crystal, symmetry, system, measured, method, remark, result
Cd2ZnTe3, Imm2, "+1.5% uniaxial strain along [001], other dimensions held", -, r²SCAN, -, calculated band gap E_g 1.21 eV
WMoS4, -, "sheet, +6% uniaxial strain in its plane, at right angles to a shortest lattice vector", -, GGA-PBE, -, VBM depth below vacuum 5.74 eV
FeCoPdNi, Pmmm, -, -, EAM (force field), -, modulus of rigidity (Hill average) 52.63 GPa; E_Hill 141.9 GPa; Poisson's ratio (Hill) 0.348; polycrystalline longitudinal sound velocity 4.888 km s⁻¹; transverse sound velocity v_t of the polycrystalline aggregate 2.361 km s⁻¹; Debye temperature (elastic) 342.2 K
BeHgZn₂Te₄, C2, +2.4% biaxial strain parallel to (001), -, HSE06@PBE, -, calculated band gap E_g 1.52 eV
GeSiO4, Cmmm, -, -, GGA-PBE, -, frequency of the lowest Γ-point optical mode (negative values denote imaginary frequencies) 184.9 1/cm
FeCo₂Ni, R3̄m, -, -, EAM (force field), -, volume per atom 11.2 Å3/atom
BaSrTi₂O₆, Pm, +1.6% biaxial strain parallel to (100), -, GGA-PBE, -, average electron effective mass 0.61 m₀
SiGe7, Pmm2, -0.5% biaxial strain in the (001) plane, -, MACE-MPA-0 (machine-learned potential), -, total energy per atom referenced to zero strain 0.595 meV/atom; ⟨σ_∥⟩ (tension positive) -0.834 GPa
GeSb₂Se₄, -, nanosheet, -, r²SCAN, doubtful, VBM depth below vacuum 5.81 eV
forsterite (Mg2SiO4), Pnma, +1.6% uniaxial strain along [100], "unstrained Mg2SiO4 (Pnma): volume = 10.34 Å³/atom (296 K, diffraction)", SevenNet-0 (machine-learned potential), -, volume per atom 10.8 Å3/atom
MnFeTe2, P-3m1, -0.5% uniaxial strain along [0001], -, GGA-PBE, -, a-axis lattice constant 4.148 angstrom; unit-cell edge length c 5.299 angstrom; ρ 7.697 g/cm3; mean nearest-neighbour distance 2.661 angstrom; smallest first-neighbour distance of tellurium 2.673 angstrom; longest Te–X distance (X = first-shell neighbor) 2.806 angstrom
YCrFe₁₁, Imm2, -, -, GGA-PBE, -, "calculated band gap on the k-point mesh, which may exceed the true gap (0 if below 0.1 eV) 0.00 eV"